Co₂Cu₂Ni (space group P1̄), P1̄ site ordering, fraction of unlike pairs = 61% by r²SCAN → atomic volume 11.1 Å^3/atom
OsBi₆O₁₂ (space group R3̄) by WC → mean density of states in a window of roughly ±0.4 eV centred on EF 0.316 states/eV per atom
CuIn₈ (space group I4/mmm), 2 GPa by SCAN+rVV10 → mean density of states in a window of roughly ±0.2 eV centred on EF 0.372 states/eV per atom
CO₂ (space group Cmce), 0.5 GPa by r2SCAN+D3(BJ) (remark: doubtful) → atomic volume 13.3 Å^3/atom; vs lab value: CO2 (Pa-3) at ambient pressure: volume = 14.82 Å³/atom (150 K, diffraction)